Calculated properties

8H-ZnS in P6_3mc, no. 186, (0001) biaxial strain, ε = -1.2% | r²SCAN | atomic volume 19.2 Å3/atom; vs observed: unstrained ZnS (8-layer polytype, P63mc): volume = 19.71 Å³/atom (diffraction)
monoclinic hafnium titanium tin sulfide (Hf2TiSnS8) in Cm, no. 8, (100) biaxial strain, ε = -1.5% | mBJ | calculated minimum vertical band gap 1.164 eV
beta-cristobalite SiO2 in Fd-3m, no. 227 | DFT-LDA | minimum optical phonon frequency ω_min at the Γ point (imaginary modes negative) -82.69 cm⁻¹
trigonal Fe3Ir6GeSi2 in P-3m1, no. 164 | GGA-PBEsol | ΔHf -0.18 eV atom⁻¹
CoCrSi2 in P21, +6.75% shear strain between [001] and [010] | MACE-MPA-0 (machine-learned potential) | strain energy 16.84 meV/atom | stress in shear 6.835 GPa
Sc4Y3N7 in C2/m | HSE | calculated minimum vertical band gap 1.668 eV
YLuTa2O8 in P2 | r²SCAN | electron band mass 1.87 mₑ
HfVSi4 in Amm2, at 20 GPa | GGA-PBE | longest center-to-vertex distance in the V coordination polyhedron 2.608 angstrom | relative volume change -11.11 %
CaZrAg2Pb2 in P-62m, at 4 GPa | PBE0 | calculated minimum vertical band gap 0.930 eV
orthorhombic BaPd2SbBi in Pmm2, no. 25, (001) biaxial strain, ε = -1.2% | GGA-PBE | atomic volume 25.8 Å3/atom
trigonal Co10NiAg intermetallic in P3m1, no. 156 | PET-OMat-S (machine-learned potential) | ΔHf 0.10 eV atom⁻¹
tetragonal tin tungsten oxide (SnWO5) in I4mm, no. 107 | GGA-PBE (remark: doubtful) | electron band mass 1.40 mₑ